Formula, Space group, System, Functional, Remark, Result, measured
RTP (rubidium titanyl phosphate), -, -, r2SCAN+rVV10, -, formation energy per atom -2.9 eV atom⁻¹, -
rock-salt europium telluride, -, -, optB88-vdW, without LO-TO splitting, maximum zone-center phonon frequency (no LO-TO splitting) 115 cm^-1, "EuTe (Fm-3m): highest zone-centre phonon = 110 cm⁻¹ (at 5 K, by far-infrared transmission, on a film)"
inverse spinel nickel ferrite, Imma, -, r²SCAN, -, orientation-averaged shear modulus G 72.9 GPa; polycrystalline Young's modulus E 195 GPa; Poisson coefficient ν in the isotropic approximation 0.337, "NiFe2O4 (Fd-3m): shear modulus = 73.4 GPa (polycrystal, 298 K), Young's modulus = 180 GPa, Poisson's ratio = 0.327 (polycrystal, 298 K)"
RbPb2Cl5, P21/c, -, HSE06+D3, -, computed bandgap energy 4.6 eV, band gap = 4.83 eV (monoclinic)
skutterudite cobalt triantimonide, -, -, optB88-vdW, -, P-wave velocity 4.64 km s⁻¹; vT 2.77 km s⁻¹; Debye temperature θD 316 K, "longitudinal speed of sound = 4.59 km/s, transverse speed of sound = 2.83 km/s (skutterudite, 298 K, 99% dense), Debye temperature = 307 K (from the speed of sound)"
ytterbium(II) chloride, Pbca, -, r²SCAN, -, cell length a 6.631 Å; b 12.954 Å; lattice parameter c 6.883 Å, "a = 6.7, b = 13.18, c = 6.96 Å (diffraction, on the paper's own axes)"
YbTe, Fm-3m, -, r²SCAN, -, cell length a 6.274 Å, a = 6.36 Å
ZnSc2S4, Fd-3m, -, r2SCAN+D3, -, formation energy per atom -1.9 eV atom⁻¹, -
CrSb2, Pnnm, -, r2SCAN+D4, -, cell length a 6.053 Å; b 6.914 Å; lattice parameter c 3.302 Å, "a = 6.028, b = 6.874, c = 3.272 Å (powder, on the paper's own axes)"
GdRh2Si2, I4/mmm, -, AM05, -, mean atomic volume 16 Å3/atom, -
CsCl-type cesium auride, -, -, r2SCAN-L, -, computed bandgap energy 1.2 eV, band gap = 2.5 eV
fluorite calcium fluoride, -, -, vdW-DF3-opt2, -, Γ-point TO mode frequency 255 cm^-1, "zone-centre TO phonon = 259 cm⁻¹ (fluorite, single crystal, infrared)"
bismuth copper oxyselenide, P4/nmm, -, LDA, -, computed Eg (direct) 0.39 eV, -
Ba3Gd2P4S16, Pbcn, based on the r2SCAN crystal structure, B3LYP, -, computed bandgap energy 3.8 eV, -
monoclinic lithium metaborate, -, -, B3LYP, -, mean atomic volume 10 Å3/atom, volume = 9.26 Å³/atom (diffraction)
thallium(I) telluride, C2/c, -, r²SCAN, -, cell length a 16.060 Å; b 9.125 Å; lattice parameter c 31.855 Å; lattice parameter β 99.75 °, -